With GGA-PBEsol, we obtain for AgLi2PS4 [I-42m] (+2.25% shear strain between [100] and [001]) (remark: without LO-TO splitting) a top zone-centre optical mode of 523 1/cm. Calculations on Ga3AlAsSb3 [Pmm2] with SevenNet-0 (machine-learned potential) yield a Voigt–Reuss–Hill shear modulus of 18.21 GPa, a Hill-averaged Young's modulus of 48.27 GPa, a ν (Hill average) of 0.325, a Vickers hardness (empirical model) of 2.750 GPa, an aggregate compressional wave velocity VP of 3.762 km/s and an isotropic aggregate VS of 1.915 km/s. Calculations on KAlSeTe [I212121] with mBEEF yield a mean atomic volume of 33.3 A^3/atom. Calculations on Ba2FeO2F2 [I4/mmm] with HSE06 yield an elastic constant C44 of 35.71 GPa, a largest local spin magnetic moment μ_spin of 3.605 μB, a ν (Hill average) of 0.307, an aggregate compressional wave velocity VP of 4.968 km/s, an isotropic aggregate VS of 2.624 km/s and a Debye temperature from elastic constants of 337.7 K. Calculations on ScW intermetallic [P4/nmm] (lattice fixed to that of TiW) with r²SCAN yield a lowest zone-centre optic mode frequency (negative when imaginary) of 138.9 1/cm, a phonon resistivity ρph perpendicular to c at T = 300 K of 11.79 uOhm cm, a ρc (phonon-limited, 300 K) of 25.02 uOhm cm, an electron-phonon coupling constant λ of 0.323 and an electron mean free path at 300 K of 7.918 nm. Calculations on Cs3HF2 [P-3m1] with LAK (remark: doubtful: it includes the strain energy of another functional's geometry) yield a formation energy of -2.07 eV/atom. Calculations on the lanthanum platinum antimonide LaPtSb [F-43m] with r²SCAN yield a hole effective mass (harmonic mean over directions) of 0.069 m_e, a Voigt–Reuss–Hill shear modulus of 27.69 GPa, a Hill-averaged Young's modulus of 75.56 GPa, an elastic constant C11 of 162.1 GPa and an elastic constant C12 of 58.19 GPa. With r²SCAN, we obtain for the lithium silver titanium sulfide Li2Ag2TiS4 [C222] (remark: without LO-TO splitting) a top zone-centre optical mode of 427 1/cm. With PET-OMat-S (machine-learned potential), we obtain for TaRh [P4/nmm] a mean atomic volume of 16.3 A^3/atom. With r²SCAN, we obtain for Li2MgHgF6 [R3] (remark: without LO-TO splitting) a top zone-centre optical mode of 449 1/cm. Calculations on Be5Ti [P6/mmm] with HSE06 (remark: without LO-TO splitting) yield a top zone-centre optical mode of 781 1/cm. With r²SCAN+D4, we obtain for C [Fd-3m] (ε_[111] = -2.4%, uniaxial) a mean atomic volume of 5.5 A^3/atom. In experiments on unstrained C (Fd-3m), the volume is 5.67 Å³/atom (293 K, diffraction). Calculations on the silver thallium telluride AgTlTe [Cmcm] with MACE-MPA-0 (machine-learned potential) (remark: doubtful: it relaxed to a cell whose proportions differ from the given one's by over 8%; without LO-TO splitting) yield a top zone-centre optical mode of 95 1/cm. With HSE06, we obtain for Cd3Se2Te [Imm2] (remark: without LO-TO splitting) a top zone-centre optical mode of 182 1/cm. Calculations on Hf4Ta2Nb2Si3Ge [C2] with PET-OMat-S (machine-learned potential) yield a formation energy of -0.65 eV/atom. With r²SCAN, we obtain for n = 3 Ruddlesden–Popper Sr4Ti3O10 (+1% biaxial (001) strain at constant perpendicular cell length) an average distance from each atom to its closest neighbor of 2.116 Å, a minimum distance from Ti to its nearest neighbors of 1.940 Å and a d_max from Ti to its first coordination shell of 1.991 Å. Calculations on the indium gallium sulfide InGaS3 [P2_1/m] with HSE06+D3(BJ) yield an electron effective mass m* of 0.41 m_e. Calculations on Ta5Cu intermetallic [C2/m] with PET-OMat-S (machine-learned potential) yield a lowest zone-centre optic mode frequency (negative when imaginary) of 82.69 1/cm. Calculations on ordered Mg0.5Zn0.5Se [R3m] (-2.4% equibiaxial strain in (0001)) with GGA-PBEsol yield a strain energy Es of 9.885 meV/atom and a mean biaxial stress (tension positive) of -2.600 GPa. With r²SCAN, we obtain for In3GaAsSb3 [Pm] (lattice fixed to that of In3GaPSb3) (remark: without LO-TO splitting) a top zone-centre optical mode of 216 1/cm. Calculations on rhombohedral NiF3 [R-3c] with HISS yield a magnetic moment per atom of 0.25 μB per atom. With rVV10, we obtain for the sodium ruthenium chloride Na2RuCl6 [R-3] (remark: without LO-TO splitting) a top zone-centre optical mode of 310 1/cm. Calculations on Heusler Co2MnSb with LDA yield a magnetic moment per atom of 1.33 μB per atom. With r²SCAN, we obtain for Ti2Pt3 [C2/m] a mean atomic volume of 15.4 A^3/atom.